Computed values

With vdW-DF-cx, we obtain for a sheet of ZrNCl [R-3m] (2 layers) an electron affinity (EA) of 4.89 eV. With PET-MAD-S 1.6 (machine-learned potential), we obtain for ThSc3 [Pm-3m] a K0 of 56 GPa. With DFT-r2SCAN, we obtain for In1 N3 Sc1 Y1 [#12] an electron effective mass m* of 0.43 mₑ. With DFT-PBE, we obtain for a (11-20) slab of N2 Sr1 Zn2 [#164] (d_slab = 3.6 Å) a surface energy per unit area of 0.90 J m⁻². With HSE06@PBE, we obtain for P substituting for O (site 4 of 4) in MgTa2O6 [Pmn21] (1 in 24) a computed largest gap near EF of 1.984 eV, a computed energy gap between occupied and unoccupied states of 1.414 eV, a net μ_spin per cell of 1 μB and a largest on-site spin moment of 0.231 μB. Measurements on undoped MgTa2O6 (P42/mnm) find a band gap of 4.28 eV (absorption edge in optical transmission). With DFT-PBE, we obtain for ThCr2Si2-type LaCo2P2 [#139] a D(E) averaged from about 0.2 eV below to about 0.2 eV above EF of 0.699 states/eV per atom, a spin polarization P close to the Fermi level of 41.39 % and a largest on-site spin moment of 0.424 μB. As measured, it has an ordered moment of 0.44 μB (for Co, by neutron diffraction, on a polycrystal). Calculations on a (11-20) slab of Mg1 O2 Pt1 [#166] (d_slab = 7.4 Å) with MACE-MPA-0 (machine-learned potential) yield a surface energy per unit area of 0.85 J m⁻². Calculations on a 2D slab of Ge1 Sb2 Te4 [#160] (2 layers thick) with DFT-HSE06 (remark: doubtful: the step to a band edge, which was taken from another method's bands, may not hold here) yield a computed Eg of 0.00 eV. With DFT-r2SCAN, we obtain for alpha-CsCl [Pm-3m] a static dielectric constant of 7.4. Experiment gives it a static permittivity of 7.2 (infrared reflectivity oscillator fit). With DFT-PBE, we obtain for Cd1 Se1 [#194] (remark: doubtful) a D(E) averaged from about 0.4 eV below to about 0.4 eV above EF of 0.051 states/eV per atom. With PBE+rVV10L, we obtain for a (0 1 0) slab of orthorhombic NiGe (d_slab = 5.2 Å) (remark: doubtful: it includes the strain energy of another functional's geometry) a surface energy per unit area of 1.65 J m⁻². Calculations on a (11-20) slab of C1 Cd1 Se1 Zr1 [#156] (d_slab = 8.0 Å) with PBE0@PBE yield a computed minimum direct band gap of 2.479 eV.